DFT results

W2MoS4Se2 (P-6m2) by DFT-r2SCAN (remark: doubtful: it includes the strain energy of another functional's geometry) → enthalpy of formation -0.83 eV atom⁻¹
Y2Pt4CdGa (P-3m1, #164) by OFR2 → enthalpy of formation -0.97 eV atom⁻¹
BaLuCuCoO5 (P4mm, #99) by rSCAN (remark: doubtful: it includes the strain energy of another functional's geometry) → enthalpy of formation -2.27 eV atom⁻¹
GaSc7N8 (R-3m, #166) by SevenNet-0 (machine-learned potential) → enthalpy of formation -1.72 eV atom⁻¹
PtCuNi2Al4 (Amm2, #38) by MACE-MPA-0 (machine-learned potential) (remark: doubtful: it relaxed to a cell whose proportions differ from the given one's by over 8%) → enthalpy of formation -0.61 eV atom⁻¹
Pb3ZnSe4 (R-3m, #166) by DFT-PBEsol → enthalpy of formation -0.47 eV atom⁻¹
SnAl2C (R-3m, #166) by DFT-r2SCAN → enthalpy of formation 0.01 eV atom⁻¹
SnGe8C7 (P3m1, #156) by MS1 (remark: doubtful: it includes the strain energy of another functional's geometry) → enthalpy of formation 0.76 eV atom⁻¹
Cr4AlGa (Cmmm, #65) by PET-OMat-S (machine-learned potential) → enthalpy of formation -0.08 eV atom⁻¹
NbTiPt2S8 (C2/m, #12) by r2SCAN+rVV10 → enthalpy of formation -0.96 eV atom⁻¹
Pb3Se2Te (P31m, #157) by N12 → enthalpy of formation -0.32 eV atom⁻¹
V3Ti2Se7Te3 (P3m1, #156) by rev-vdW-DF2 → enthalpy of formation -0.75 eV atom⁻¹
CuS2O7 (P-1, #2) by DFT-PBEsol → enthalpy of formation -1.20 eV atom⁻¹
zircon-type lutetium phosphate by MACE-MPA-0+D3(BJ) (machine-learned potential) → enthalpy of formation -3.31 eV atom⁻¹; vs experiment: formation enthalpy -1956 kJ/mol (powder, 298.15 K, oxide-melt solution calorimetry)
Ga4NPAs2 (C2, #5) by PET-OMAD-S (machine-learned potential) → enthalpy of formation -0.23 eV atom⁻¹
Ti9Mn3CN2 (P-3m1) by optPBE-vdW (remark: doubtful: it includes the strain energy of another functional's geometry) → enthalpy of formation -0.63 eV atom⁻¹
SnSSe (P2) by RPA@r2SCAN → enthalpy of formation -0.44 eV atom⁻¹
Ca2LuNi7P3 (I-4m2, #119) by MACE-MPA-0 (machine-learned potential) → enthalpy of formation -0.70 eV atom⁻¹
CaInNO (Pca21, #29) by DFT-r2SCAN → enthalpy of formation -1.51 eV atom⁻¹
InAl3N2As2 (Cm, #8) by DFT-PBEsol → enthalpy of formation -0.42 eV atom⁻¹
NiAl (R-3m) by optB88-vdW (remark: doubtful: it includes the strain energy of another functional's geometry) → enthalpy of formation -0.40 eV atom⁻¹; vs experiment: NiAl (Pm-3m): formation enthalpy -118.4 kJ/mol
FeCoCd (P3m1, #156) by SOGGA11 (remark: doubtful: it includes the strain energy of another functional's geometry) → enthalpy of formation 0.39 eV atom⁻¹
BaGa2HfO6 (R-3, #148) by DFT-PBEsol → enthalpy of formation -2.63 eV atom⁻¹
HgZnTe2 (P3m1, #156) by DFT-r2SCAN → enthalpy of formation -0.35 eV atom⁻¹
tantalum ditelluride (Pa-3, #205) by optB88-vdW → enthalpy of formation 0.06 eV atom⁻¹
Cu3Al2InSe6 (C2) by r2SCAN+D3(BJ) → enthalpy of formation -0.55 eV atom⁻¹
YGeTaO6 (P-31c, #163) by BLYP (remark: doubtful: it includes the strain energy of another functional's geometry) → enthalpy of formation -2.69 eV atom⁻¹
TiCuPd (P6/mmm, #191) by PET-OMAD-S (machine-learned potential) → enthalpy of formation -0.26 eV atom⁻¹
HfMnRhGe (F-43m, #216) by PET-OMat-S+D3(BJ) (machine-learned potential) → enthalpy of formation -0.56 eV atom⁻¹
LaRu2Zn2C (P4/mmm) by DFT-PBEsol → enthalpy of formation -0.29 eV atom⁻¹
BaSrPb (P4/nmm, #129) by SCAN → enthalpy of formation -0.72 eV atom⁻¹
Cd7PbS7Se (R3m, #160) by DFT-HSE06 (remark: doubtful: it includes the strain energy of another functional's geometry) → enthalpy of formation -0.68 eV atom⁻¹